First-principles data

zirconium oxide in Pca21, No. 29, [001] axis strained uniaxially by +2.4% by PET-OMAD-S (machine-learned potential) -> E(ε) − E(0) 6.395 meV/atom, σ_uniaxial (tensile > 0) 7.663 GPa
B6N5As in R32, at 3 GPa by GFN1-xTB (tight binding) -> electron band mass 0.80 mₑ
Al4NP2Sb in P-4m2 by PET-OMAD-S (machine-learned potential) -> single-crystal elastic constant C44 49.33 GPa, Voigt-Reuss-Hill Poisson ratio ν_VRH 0.323, Vickers hardness (empirical model) 5.402 GPa, polycrystalline P-wave velocity 6.386 km/s, transverse wave speed cT in a polycrystalline solid 3.268 km/s, θD^el 408.9 K
cobalt monoboride in Pnma, No. 62, at p = 5 GPa by SCAN (remark: doubtful) -> density of states within about 0.2 eV of the Fermi energy 0.157 states/eV per atom
CdFeCr2O6 in Pmc21, No. 26 by PBE+U -> magnetic moment per atom 0.00 μ_B/atom
LuYAl2O6 in Fm-3m, No. 225 by rSCAN -> electron band mass 0.47 mₑ
Sr2TiIrS6 in I4/m, No. 87, at p = 1.5 GPa by GGA-PBE -> density of states within about 0.2 eV of the Fermi energy 0.424 states/eV per atom
rock-salt lithium chloride in Fm-3m, No. 225, [111] axis strained uniaxially by +2% by GGA-PBE -> E(ε) − E(0) 1.284 meV/atom, σ_uniaxial (tensile > 0) 1.196 GPa
alpha-quartz silicon dioxide by GGA-PBEsol -> electron band mass 0.50 mₑ [experiment: SiO2 (amorphous): electron mass = 0.5 m_e (film, tunnelling effective mass, thermally grown thin oxide, Fowler-Nordheim tunnelling)]
Na3BaLuSe4 in P-43m by AM05 -> theoretical VBM–CBM gap 2.52 eV
Co3NiSi8 in C2/m, +3% biaxial strain in the (100) plane by GGA-PBEsol -> density of states within about 0.4 eV of the Fermi energy 0.291 states/eV per atom, E(ε) − E(0) 25.12 meV/atom, avg. in-plane stress (+ = tension) 10.21 GPa
Sc2O2Se in I4/mmm, at 15 GPa by GGA-PBEsol -> hole eff. mass (directional harmonic avg.) 0.440 mₑ
InGa4AlP6 in Cm, No. 8 by GFN1-xTB (tight binding) (remark: without LO-TO splitting) -> top zone-centre optical mode 371 cm-1
HfGeSi4O12 in C2, at 6 GPa by GGA-PBEsol (remark: doubtful) -> lattice parameter a 8.396 Å, distance from oxygen to the furthest atom in its first coordination sphere 1.755 Å
Ga3InO6 in R3, No. 146 by GFN1-xTB (tight binding) -> volume per atom 11.1 Å3/atom
InGaAsSb in Pmm2, +2.4% uniaxial strain along [100] by PET-OMAD-S (machine-learned potential) -> volume per atom 28.7 Å3/atom
CuAlHfTiO6 in R3, No. 146 by RPBE -> theoretical minimum direct band gap 1.083 eV
SnHf3O8 in P3m1, +1.6% biaxial strain in the (0001) plane by DFT-LDA -> avg. in-plane stress (+ = tension) 1.438 GPa
MgCu4S5 in I-4, No. 82 by r²SCAN -> crystal density 3.990 g cm⁻³, average nearest-neighbor distance ⟨dNN⟩ 2.256 Å, lattice parameter a 8.364 Å, lattice parameter c 5.221 Å, mean Cu-site bond distance (CN = 4) 2.245 Å
ZrRu3B2 in P6/mmm by DFT-LDA -> density of states within about 0.2 eV of the Fermi energy 0.822 states/eV per atom
HfSSe, 2D slab by r²SCAN -> average two-dimensional elastic modulus E2D 79.45 N/m
PbSi2Ge3 in Cm, No. 8, +2.25% (100) biaxial strain by GGA-PBEsol -> density of states within about 0.4 eV of the Fermi energy 0.137 states/eV per atom, E(ε) − E(0) 7.571 meV/atom, avg. in-plane stress (+ = tension) 2.152 GPa
Ga2AlSb3 in C2/m by PET-OMat-S (machine-learned potential) -> volume per atom 23.8 Å3/atom
MgZnO2 in R3m, No. 160, -0.8% (0001) biaxial strain by GGA-PBEsol -> lowest q = 0 optical phonon frequency ν_opt (minus sign if imaginary) 112.5 cm-1, average electronic part of the relative permittivity 3.845
AgCrP2Se6, sheet by GGA-PBEsol -> E_vac − E_CBM 4.46 eV
hexagonal Ni2In by GGA-PBEsol -> volume per atom 13.4 Å3/atom [experiment: volume = 12.97 Å³/atom (diffraction)]
InGaAs2 in Cm, No. 8 by PET-MAD-S 1.6 (machine-learned potential) -> volume per atom 25.6 Å3/atom
CuSn2ZnO4 in P4mm, No. 99, at p = 1.5 GPa by PBE+D3 -> density of states within about 0.2 eV of the Fermi energy 0.220 states/eV per atom
Sc4Al3N7 in Immm, No. 71, -2.4% (001) biaxial strain by GGA-PBEsol -> distance from aluminum to the furthest atom in its first coordination sphere 2.132 Å, lattice strain perpendicular to the (001) planes 1.119 %
Re2NiSn in Ama2 by LAK -> theoretical VBM–CBM gap 0.00 eV
In2PAs in P3m1 by GFN1-xTB (tight binding) -> single-crystal elastic constant C44 15.32 GPa, Voigt-Reuss-Hill Poisson ratio ν_VRH 0.361, Vickers hardness (empirical model) 2.772 GPa, polycrystalline P-wave velocity 4.066 km/s, transverse wave speed cT in a polycrystalline solid 1.896 km/s, θD^el 211.2 K
RuCoIr2Si8 in P2/m, No. 10, [010] axis strained uniaxially by -1.5% by GGA-PBE -> density of states within about 0.4 eV of the Fermi energy 0.430 states/eV per atom, E(ε) − E(0) 0.533 meV/atom, σ_uniaxial (tensile > 0) -0.778 GPa